Computed values

| crystal | space group | system | functional | remark | result | measured |
|---|---|---|---|---|---|---|
| rhombohedral BaSrHf₂O₆ | R3 | - | DFT-PBEsol | - | average volume per atom 15.1 Å³ per atom | - |
| rhombohedral Au₂SnSb | R3m | - | MS1 | - | N(E) within ~0.2 eV of EF 0.445 states/eV per atom; mean Fermi speed 9.833 10⁵ m/s | - |
| WNi4 | I4/mmm | - | DFT-r2SCAN | - | theoretical density 11.93 g cm⁻³; nearest-neighbor distance averaged over all atoms 2.479 angstrom; a 2.582 angstrom; cell length c 17.48 angstrom; mean Ni-site bond distance (CN = 12) 2.530 angstrom | - |
| ZrZn2Ga | P4/mmm | - | DFT-PBEsol | - | N(E) within ~0.2 eV of EF 0.310 states/eV per atom; mean Fermi speed 6.388 10⁵ m/s; directionally averaged bare plasma frequency 4.894 eV; intraband plasma energy for polarisation parallel to the basal plane 5.079 eV; Drude plasma energy ħω_p along the c axis 4.501 eV; direction-averaged ρλ 15.36 10⁻¹⁶ Ω m² | - |
| Ga4GeBi2Se | I-42m | - | r2SCAN+rVV10+SOC | - | E_f -0.10 eV/atom | - |
| trigonal Sn₂SiS₃Se₃ | P3m1 | constrained to the Sn₂GeS₃Se₃ lattice | rVV10 | - | lowest zone-centre optic mode frequency (negative when imaginary) 20.03 cm^-1 | - |
| orthorhombic ZrNb₂WP₄ | Pmm2 | - | DFT-PBEsol | - | resistivity ρ at 300 K 47.7 uOhm cm | - |
| cubic vanadium metal | Pm3̄n | - | PET-OMAD-S (machine-learned potential) | - | average volume per atom 13.1 Å³ per atom | V (Im-3m): volume 13.89 Å³/atom (diffraction) |
| Ta2NbMoP4 | P3m1 | - | DFT-r2SCAN | - | resistivity ρ at 300 K 29.8 uOhm cm | - |
| CsYHgBr6 | P312 | at 2 GPa | DFT-r2SCAN | without LO-TO splitting | highest phonon wavenumber at q = 0 (without LO–TO splitting) 208 cm^-1 | - |
| rhombohedral cadmium(II) selenide | R3m | - | r2SCAN+SOC | - | computed bandgap energy 0.98 eV | CdSe (P63mc): band gap 1.7 eV (300 K) |
| Cs3RbTl2In2Te4 | Pm | - | DFT-HSE06 | - | CBM effective mass 0.53 m₀ | - |
| RbLiCdTe2 | I-4m2 | - | DFT-PBEsol | - | CBM effective mass 0.15 m₀ | - |
| tetragonal Sn₅C₃ | I4̄2m | - | DFT-r2SCAN | - | theoretical density 6.524 g cm⁻³; nearest-neighbor distance averaged over all atoms 2.292 angstrom; a 5.480 angstrom; cell length c 10.67 angstrom; mean first-shell distance at the Sn site 2.367 angstrom | - |
| SrNi2Si2 | I4/mmm | -3.6% biaxial strain in the (001) plane, other dimensions held | LDA (VWN) | - | computed bandgap energy 0.00 eV | - |
| tetragonal CdMgSSe | P4̄m2 | - | PET-OMAD-S (machine-learned potential) | - | E_f -0.95 eV/atom | - |
| monoclinic Ca₂S₃O₃ | C2 | - | BEEF-vdW | doubtful: the cell and its end members may not have kept one structure | enthalpy of mixing ΔH_mix from the Aea2 end members CaO₃ and CaS₃ -193.6 meV atom⁻¹ | - |
| tetragonal TiSi₂C₃ | I4̄m2 | +1.5% uniaxial strain parallel to [001] | DFT-r2SCAN | - | total energy per atom referenced to zero strain 2.101 meV atom⁻¹; uniaxial normal stress (compression negative) 4.114 GPa | - |
| hexagonal CdCo₃Ge₂ | P6/mmm | - | DFT-PBEsol | - | magnetization M 0.15 μB/atom | - |
| hexagonal Ba₂AgAuAs₂ | P6̄m2 | - | DFT-PBEsol | - | E_f -0.88 eV/atom | - |
| In4N3P | Pm | - | DFT-HSE06 | - | average volume per atom 17.7 Å³ per atom | - |
| rhombohedral SrBiO₃ | R3̄ | - | BEEF-vdW | - | E_f -1.91 eV/atom | - |
| ScNaSe2 | R3m | - | DFT-PBEsol | - | E_f -1.50 eV/atom | - |
| tetragonal LuTa₂Ru₃ | P4/mmm | - | DFT-r2SCAN | - | ρ0λ along c 25.46 10⁻¹⁶ Ω m² | - |
| orthorhombic scandium monogermanide | Cmcm | -0.8% isotropic strain within the (001) plane | DFT-r2SCAN | - | N(E) within ~0.2 eV of EF 0.473 states/eV per atom; mean Fermi speed 4.758 10⁵ m/s; total energy per atom referenced to zero strain 1.537 meV atom⁻¹; average in-plane stress (tensile positive) -1.735 GPa | - |
| tetragonal GeSi₆C₇ | I4̄m2 | - | DFT-r2SCAN | - | hole effective mass (harmonic mean over directions) 0.485 m₀ | - |
| hexagonal Sc₃Pd₂Zn₃Si | P6̄2m | - | DFT-PBEsol | - | resistivity ρ at 300 K 26.8 uOhm cm | - |
| RbLaSe2 | R-3m | - | WC | - | CBM effective mass 0.62 m₀ | - |
| Hf3SSe4Te | P3m1 | +1% uniaxial strain along [11-20], other dimensions held | LAK | - | computed bandgap energy 0.00 eV | - |
| tetragonal LaZr₃ | P4/mmm | - | vdW-DF-cx | - | N(E) within ~0.2 eV of EF 1.396 states/eV per atom; mean Fermi speed 3.577 10⁵ m/s | - |
| α-selenious anhydride | - | under biaxial strain of -3% in the (001) plane, other dimensions fixed | HSE06+D3(BJ) | - | lowest zone-centre optic mode frequency (negative when imaginary) 45.69 cm^-1 | - |
| tetragonal HfTiN₂S | I4mm | +0.5% isotropic strain within the (001) plane | MS0 | - | average volume per atom 18.4 Å³ per atom | - |